Computed values

When a S(P) center (site 1 of 4) in ordered InP0.8As0.2 (#160) (with 25% sulfur) is calculated with GGA-PBEsol, the lattice constant a is 4.248 Å, the c lattice constant is 51.32 Å, the average of the 4 shortest interatomic distances from the doping site is 2.610 Å and the relative variation of the volume per atom is 3.032 %.
When w-BN (#186) is calculated with GGA-PBE, the lattice constant a is 2.555 Å, the c lattice constant is 4.225 Å, the crystal density is 3.452 g/cm3, the average nearest-neighbor distance is 1.567 Å and the shortest interatomic distance is 1.567 Å. When it is measured, a = 2.55, c = 4.213 Å (w-BN, 298 K, X-ray structural analysis) and the density is 3.487 g/cm³ (wurtzite).
When a Ba(La) center in LaRu3Si2 (#191) (1 of 9 replaced) is calculated with GGA-PBEsol, the lattice constant a is 5.896 Å, the c lattice constant is 3.282 Å, the average of the 20 shortest interatomic distances from the doping site is 3.410 Å and the relative variation of the volume per atom is 0.816 %.
When BeAgGaS3 (P-1) is calculated with DFT-LDA, the lattice constant a is 6.445 Å, the unit cell dimension b is 6.458 Å and the c lattice constant is 7.186 Å.
We ran r²SCAN on a Sn(Al) center (next to 2 Ag and 10 Al) in AgAl5 (#12) (1 of 30 replaced) and found that its lattice constant a is 14.82 Å, its unit cell dimension b is 2.907 Å, its c lattice constant is 4.830 Å, its average of the 12 shortest interatomic distances from the doping site is 2.937 Å and its relative variation of the volume per atom is 1.778 %.
We ran r²SCAN on ZrSi2 (#63) and found that its lattice constant a is 3.688 Å, its unit cell dimension b is 14.87 Å and its c lattice constant is 3.665 Å. Measurements on ZrSi2 (Cmcm) find a = 3.697, b = 14.74, c = 3.666 Å (powder, Debye-Scherrer X-ray diffraction, on the paper's own axes).
We ran GGA-PBE on a Ga(Si) center in ordered Ge0.75Si0.25 (#115) (1 of 8 replaced) and found that its lattice constant a is 4.028 Å, its c lattice constant is 5.694 Å, its average of the 4 shortest interatomic distances from the doping site is 2.473 Å and its relative variation of the volume per atom is 0.564 %.
We ran GGA-PBE on MoCoAl2 (P4/mmm) and found that its lattice constant a is 2.771 Å and its c lattice constant is 7.013 Å.
We ran GGA-PBEsol on a S(N) center in Ti4C3N (#221) (1 of 4 replaced) and found that its lattice constant a is 4.316 Å, its average of the 6 shortest interatomic distances from the doping site is 2.302 Å and its relative variation of the volume per atom is 3.334 %.
We ran GGA-PBEsol on PtAu (R-3m) and found that its lattice constant a is 2.803 Å, its c lattice constant is 14.05 Å, its crystal density is 20.44 g/cm3, its average nearest-neighbor distance is 2.803 Å and its shortest interatomic distance is 2.803 Å.
We ran GGA-PBE on t-HfO2 (-3% biaxial strain in the (001) plane) and found that its lattice constant a is 3.481 Å and its c lattice constant is 5.339 Å.
When a sheet of VSnSe4 is calculated with GGA-PBEsol, the lattice constant a is 3.436 Å, the unit cell dimension b is 6.614 Å, the average nearest-neighbor distance is 2.513 Å, the vertical distance between the top and bottom atoms is 3.132 Å and the mean interatomic distance between selenium and its 3 nearest neighbouring atoms is 2.604 Å.
When a Mo(V) center in TaVC (#164) (1 of 8 replaced) is calculated with r²SCAN, the lattice constant a is 3.031 Å, the c lattice constant is 9.430 Å, the average of the 3 shortest interatomic distances from the doping site is 2.113 Å and the relative variation of the volume per atom is 0.790 %.
When TiSb2 (#140) is calculated with GGA-PBE, the lattice constant a is 6.727 Å, the c lattice constant is 5.797 Å, the crystal density is 7.377 g/cm3, the average nearest-neighbor distance is 2.903 Å and the shortest interatomic distance is 2.899 Å. As measured, TiSb2 (I4/mcm) has a = 6.65, c = 5.8 Å (CuAl2 type (C16)).
When SnPb2CGe2 (#156) is calculated with GGA-PBE, the lattice constant a is 4.241 Å and the c lattice constant is 10.61 Å.
When Mg substituting for In in InAlPAs (R3m) (under -1.5% of biaxial strain in the (0001) plane (on the ordered crystal's own axes), 1 in 7) is calculated with GGA-PBEsol, the lattice constant a is 4.014 Å, the c lattice constant is 20.34 Å, the average of the 4 shortest interatomic distances from the doping site is 2.515 Å and the relative variation of the volume per atom is 0.436 %.
When Bi substituting for As in gray As (R-3m) (1 in 32) is calculated with GGA-PBEsol, the lattice constant a is 3.809 Å, the c lattice constant is 10.24 Å, the average of the 3 shortest interatomic distances from the doping site is 2.758 Å and the relative variation of the volume per atom is 2.408 %.
We ran PBE+D3(BJ) on beta-V2O5 and found that its lattice constant a is 6.308 Å, its unit cell dimension b is 3.559 Å, its c lattice constant is 7.225 Å, its crystal density is 3.724 g/cm3, its average nearest-neighbor distance is 1.705 Å and its interaxial angle β in the conventional cell is 90.09 °. In the lab, V2O5 (P21/m) shows a = 7.102, b = 3.567, c = 6.274 Å (powder X-ray diffraction, on the paper's own axes). In the lab, V2O5 (shcherbinaite, Pmmn) shows a density of 3.36 g/cm³ (synthetic).
We ran GGA-PBEsol on TiPdSi2 (#31) and found that its lattice constant a is 3.907 Å, its unit cell dimension b is 5.732 Å, its c lattice constant is 5.042 Å, its crystal density is 6.191 g/cm3, its average nearest-neighbor distance is 2.529 Å and its shortest interatomic distance is 2.509 Å.
We ran GGA-PBEsol on a Cd(Tl) center in TlAlPAs (#156) (1 of 9 replaced) and found that its lattice constant a is 4.073 Å, its c lattice constant is 6.842 Å, its average of the 4 shortest interatomic distances from the doping site is 2.554 Å and its relative variation of the volume per atom is -1.188 %.
When TiPtS2Se2 (#164) is calculated with rev-vdW-DF2, the lattice constant a is 3.584 Å and the c lattice constant is 10.95 Å.
When a N(O) center (site 2 of 2) in ZnFe2HfO6 (#146) (1 of 24 replaced) is calculated with GGA-PBE, the lattice constant a is 5.206 Å, the c lattice constant is 14.07 Å, the average of the 4 shortest interatomic distances from the doping site is 2.034 Å and the relative variation of the volume per atom is -0.241 %.
When GeSe (#139) is calculated with rev-vdW-DF2, the lattice constant a is 3.977 Å, the c lattice constant is 5.602 Å, the crystal density is 5.684 g/cm3, the average nearest-neighbor distance is 2.801 Å and the mean interatomic distance between germanium and its 6 nearest neighbouring atoms is 2.808 Å. In experiments on GeSe (orthorhombic, Pnma), the density is 5.529 g/cm³.
When CsCaH3 (#166) (at a (111) biaxial strain of -1%, indices referred to the ordered structure's axes) is calculated with DFT-LDA, the lattice constant a is 6.256 Å and the c lattice constant is 7.780 Å.
We ran GGA-PBE on CuPt-ordered InP0.5As0.5 and found that its lattice constant a is 4.284 Å and its c lattice constant is 21.00 Å.
When NbMo2CN2 (#156) is calculated with GGA-PBE, the lattice constant a is 2.923 Å and the c lattice constant is 8.549 Å.
We ran GGA-PBEsol on bcc In and found that its lattice constant a is 3.724 Å.
We ran r²SCAN on a Ga(Mg) center (site 2 of 2) in ordered Cd0.25Mg0.75O (#115) (1 of 12 replaced) and found that its lattice constant a is 3.314 Å, its c lattice constant is 9.413 Å, its average of the 4 shortest interatomic distances from the doping site is 1.888 Å and its relative variation of the volume per atom is 0.476 %.
When TaSiC2 (#186) is calculated with GGA-PBE, the lattice constant a is 3.236 Å and the c lattice constant is 21.87 Å.
When a B(Si) center in alpha-quartz SiO2 (#154) (1 of 9 replaced) is calculated with r²SCAN, the lattice constant a is 4.881 Å, the c lattice constant is 5.339 Å, the average of the 4 shortest interatomic distances from the doping site is 1.462 Å and the relative variation of the volume per atom is -3.625 %.
When Hg3ZnSe2Te2 (#1) is calculated with r²SCAN, the lattice constant a is 4.405 Å, the unit cell dimension b is 7.653 Å and the c lattice constant is 7.693 Å.
When a Sr(K) center in bütschliite K2CaC2O6 (with 25% strontium) is calculated with r²SCAN, the lattice constant a is 5.354 Å, the c lattice constant is 17.55 Å, the average of the 9 shortest interatomic distances from the doping site is 2.736 Å and the relative variation of the volume per atom is -3.835 %.